DFT results

r2SCAN run on Pr3NiSn2 (#62) (remark: 4f moments left out; the magnetic order is undecided) finished: total magnetic moment per atom = 0.16 Bohr magnetons per atom
r2SCAN run on ZrVTc (#74) (remark: 67% if the elements aren't told apart) finished: fraction of the Wulff shape covered by the predominant {hkl} family = 25 %
r2SCAN+rVV10 run on In2MoO6 (#150), (10-10) surface plane (remark: a learned potential puts a cut that couldn't be used 0.15 J/m² lower) finished: IE (semilocal DFT) = 8.34 eV, depth of the conduction band minimum below the vacuum level in semilocal DFT = 5.91 eV
r2SCAN run on Fe4Pt5Zn (C2/m) finished: G-modulus = 79 GPa, Young's modulus = 210 GPa
r2SCAN run on SrMgNi2 (#51) finished: volume per atom = 20.1 Å3/atom
r2SCAN run on Tm3Sb (#86) (remark: 4f moments left out; the magnetic order is undecided) finished: largest atomic magnetic moment = 0.15 μB, magnetization = 0.07 T, magnitude of the spin polarization at the Fermi level = 2 %
r2SCAN run on Zr3BiTe (P4/nmm) finished: crystal density = 7.55 g/cm³, ΔE vs. competing phases = 128 meV/atom, cohesive energy Ec = 4.87 eV per atom, DOS(EF) = 0.51 per eV per atom
LDA run on ordered Ga0.75Al0.25N (#6), (001) surface plane finished: surface energy per unit area = 1.99 J/m²
r2SCAN run on TaMn2B4 (Immm) finished: G-modulus = 217 GPa, Young's modulus = 511 GPa
the study of a defect in HSE06 (with r2SCAN's lattice and size correction) run on SnSiO3 (#13), P incorporated on the Si sublattice (P_Si) finished: HSE06 defect acceptor level above the VBM = 2.90 eV, ionisation energy of the defect's deepest level with respect to the nearer band edge (HSE06) = 0.62 eV, P donor level below the conduction band minimum (HSE06) = 0.62 eV
QSGW run on GeS (#63) finished: QSGW direct band gap = 1.29 eV; vs experiment: GeS (Pnma): smallest direct gap 1.6 eV (single crystal, room-temperature absorption)
r2SCAN run on ZnNi2S4 (#227), neutral Zn monovacancy (V_Zn) finished: change in net spin moment caused by a single vacancy = -2 μB
r2SCAN+rVV10 run on BiIn2GaS6 (#11) finished: compression modulus = 42 GPa
r2SCAN+D4 run on AsTeSe4 (C2/m) finished: G-modulus = 14 GPa, Young's modulus = 37 GPa
r2SCAN+rVV10 run on NaYSe2 (#166) finished: crystal density = 4.46 g/cm³, ΔE vs. competing phases = -156 meV/atom, cohesive energy Ec = 4.72 eV per atom
r2SCAN run on L12 Ni3Ge, Ne in an interstitial position (Ne_i) finished: effective volume of one added neon atom = 21.3 Å3, net spin moment change of the simulation cell after inserting one neon atom = 0.19 μB
HSE06+D3 run on Sr2Bi2O2Te3 (C2/m) finished: formation enthalpy = -1.49 eV per atom
HSE06 run on monoclinic YO(OH) finished: calculated band gap = 5.82 eV
r2SCAN run on WNi6Al (#123) finished: total magnetic moment per atom = 0.00 Bohr magnetons per atom
RPBE run on Pd3Au2Bi (#164), (11-20) surface plane, slab: large finished: ΔE_CO* (RPBE) = -0.83 eV
PBEsol run on Zr4AlC2 (#63), (011) surface plane finished: surface energy per unit area = 2.13 J/m²
r2SCAN run on CrHf7Zr8O32 (#121) finished: formation enthalpy = -3.62 eV per atom
r2SCAN run on ZrTi2Ge (#63) finished: crystal density = 5.97 g/cm³, ΔE vs. competing phases = 4 meV/atom, cohesive energy Ec = 5.34 eV per atom, DOS(EF) = 0.68 per eV per atom
r2SCAN run on Zr5BN4 (#87), Sr at infinite dilution finished: Sr solution energy E_sol = 2.78 eV, strontium solution energy E_sol at saturation = 2.78 eV, change in crystal volume on incorporating a single strontium impurity = 8.8 Å3